Calculated properties

PtLaSbO₆ (space group P312, no. 149)
functional: DFT-LDA
calculated direct band gap: 2.521 eV

Al₄PAs₂Sb (space group I4̄2m, no. 121)
functional: GFN1-xTB (tight binding)
polycrystalline shear modulus in the Voigt-Reuss-Hill approximation: 28.86 GPa
Young's modulus E in the Hill approximation: 76.13 GPa
elastic modulus C11: 94.17 GPa
elastic modulus C12: 57.51 GPa
elastic modulus C13: 58.68 GPa
elastic modulus C33: 93.05 GPa

InScYN₃ (space group P3m1, no. 156), biaxially strained by -1% in the (0001) plane
functional: HSE06 hybrid DFT
calculated direct band gap: 3.056 eV

VNbWC3 (space group I4mm)
functional: r2SCAN meta-GGA
volume per atom: 10 Å^3/atom

Ag₂Sb (space group Fm3̄m, no. 225), constrained to the Rh₂Sb lattice
functional: HSEsol
D(E) averaged from about 0.2 eV below to about 0.2 eV above EF: 0.250 states/eV per atom
mean Fermi velocity ⟨vF⟩: 13.67 10⁵ m/s

α-copper gallium oxide, -0.8% axial strain in the [0001] direction
functional: DFT-LDA
volume per atom: 11 Å^3/atom
experiment: unstrained CuGaO2 (R-3m): volume 11.32 Å³/atom (diffraction)

YCaAsS (space group R3m, no. 160)
functional: HLE16
hole effective mass (harmonic mean over directions): 0.524 m₀

K2PbGeBr6 (space group R3), at 3 GPa
functional: r2SCAN meta-GGA
calculated electronic band gap: 2.2 eV

MgTa₂O₆ (magnesium tantalate) (space group C2/m, no. 12)
functional: DFT (PBEsol)
remark: doubtful
hole effective mass (harmonic mean over directions): 2.893 m₀

SnPd₂Li (space group Fm3̄m, no. 225)
functional: LAK
D(E) averaged from about 0.2 eV below to about 0.2 eV above EF: 0.397 states/eV per atom
mean Fermi velocity ⟨vF⟩: 8.948 10⁵ m/s

Cu₄Mg₄SrBa (space group Cmmm, no. 65)
functional: MS0
enthalpy of formation: -0.1 eV atom⁻¹

Mo₂SnWS₈ (space group P6̄m2, no. 187)
functional: r2SCAN+D3(BJ)
volume per atom: 19 Å^3/atom

ordered HgS₀.₈Te₀.₂ (space group I4̄m2, no. 119)
functional: Stillinger-Weber (force field)
remark: without LO-TO splitting
maximum zone-center phonon frequency (no LO-TO splitting): 345 cm-1

ordered Zr₀.₅Ti₀.₅W₂ (space group F4̄3m, no. 216)
functional: OFR2
D(E) averaged from about 0.2 eV below to about 0.2 eV above EF: 0.438 states/eV per atom

In2AlGaSe4 (space group C2), on the lattice of In2AlGaS4
functional: DFT (PBEsol)
D(E) averaged from about 0.2 eV below to about 0.2 eV above EF: 0.061 states/eV per atom

PdGe (palladium monogermanide) (space group P2₁3, no. 198), under 15 GPa pressure
functional: HSE06 hybrid DFT
lowest optical phonon frequency at Γ (imaginary shown as negative): 65.90 cm-1

cubic perovskite lithium tantalate
functional: HSE06+BSE
Eb (lowest direct exciton): 0.402 eV
lowest dipole-allowed exciton energy: 4.230 eV
refractive index at 589 nm including excitonic effects: 2.290
experiment: LiTaO3 (R3c): refractive index 2.18 (at 633 nm, zero field)

AlSnRbF₆ (space group P1, no. 1)
functional: SG4
effective mass of electrons: 1.10 m₀

Fe₃Si (triiron silicide) (space group Fm3̄m, no. 225), -0.8% axial strain in the [001] direction
functional: HSE06 hybrid DFT
remark: doubtful; without LO-TO splitting
maximum zone-center phonon frequency (no LO-TO splitting): 300 cm-1

SnCa₃Sr₃S₈ (space group R3̄m, no. 166), -3% axial strain in the [112̄0] direction
functional: r2SCAN+D3(BJ)-ATM
volume per atom: 26 Å^3/atom

TaAg2Ga3 (space group P4mm)
functional: DFT (PBEsol)
volume per atom: 17 Å^3/atom

CdSnTe₂ (space group P3m1, no. 156), biaxially strained by -1.5% in the (0001) plane
functional: r2SCAN+rVV10
strain energy: 2.847 meV atom⁻¹
mean biaxial stress (tension positive): -0.829 GPa

Ca₂Li₂PAs (space group P6̄m2, no. 187)
functional: DFT (PBEsol)
bulk modulus: 50 GPa

Sr2SeH2 (space group P-3m1)
functional: WC
calculated electronic band gap: 1.6 eV

YPd2Al (space group P63/mmc)
functional: HSE12
remark: without LO-TO splitting
maximum zone-center phonon frequency (no LO-TO splitting): 281 cm-1

MgBaAsF (space group P4/nmm, no. 129), constrained to the BaMgPF lattice
functional: r2SCAN meta-GGA
lowest optical phonon frequency at Γ (imaginary shown as negative): 76.77 cm-1
average electronic part of the relative permittivity: 5.487
mean long-wavelength refractive index: 2.342

AgTiZr₂ (space group P4/mmm, no. 123)
functional: PET-MAD-S 1.6 (machine-learned potential)
remark: doubtful: it relaxed to a cell whose proportions differ from the given one's by over 8%
polycrystalline shear modulus in the Voigt-Reuss-Hill approximation: 29.33 GPa
Young's modulus E in the Hill approximation: 79.85 GPa
elastic modulus C11: 126.4 GPa
elastic modulus C12: 72.93 GPa
elastic modulus C13: 89.84 GPa
elastic modulus C33: 104.3 GPa

NbTaZr₂O₈F₂ (space group P2, no. 3)
functional: r2SCAN meta-GGA
remark: doubtful
effective mass of electrons: 1.53 m₀

NiCo₂Si₃P₆ (space group C2, no. 5), under 4 GPa pressure
functional: DFT (PBEsol)
remark: without LO-TO splitting
maximum zone-center phonon frequency (no LO-TO splitting): 545 cm-1

NiPdSr (space group Imma, no. 74)
functional: r2SCAN meta-GGA
enthalpy of formation: -0.3 eV atom⁻¹

Al4BAs3Sb2 (space group R3m), at 1 GPa
functional: HSE06 hybrid DFT
calculated electronic band gap: 0.0 eV

CuZr₂P (space group Amm2, no. 38)
functional: r2SCAN meta-GGA
D(E) averaged from about 0.2 eV below to about 0.2 eV above EF: 0.544 states/eV per atom
mean Fermi velocity ⟨vF⟩: 4.146 10⁵ m/s
unscreened plasma energy averaged over polarisation directions: 3.920 eV
orientation-averaged ρλ product: 14.02 10⁻¹⁶ Ω m²